{"compound": "monoclinic Ca2 N2 Ni1", "space_group": "C2/m, no. 12", "system": "under uniaxial strain of +1% in the [010] direction", "method": "PET-OMAD-S (machine-learned potential)", "V/N [Å^3/atom]": 15, "expt.": "unstrained Ca2 N2 Ni1 (I4/mmm): volume 15.56 Å³/atom (297 K, diffraction)"}
{"compound": "cubic Co1 Nb1 V4", "space_group": "F-43m, no. 216", "method": "r2SCAN+rVV10", "V/N [Å^3/atom]": 14}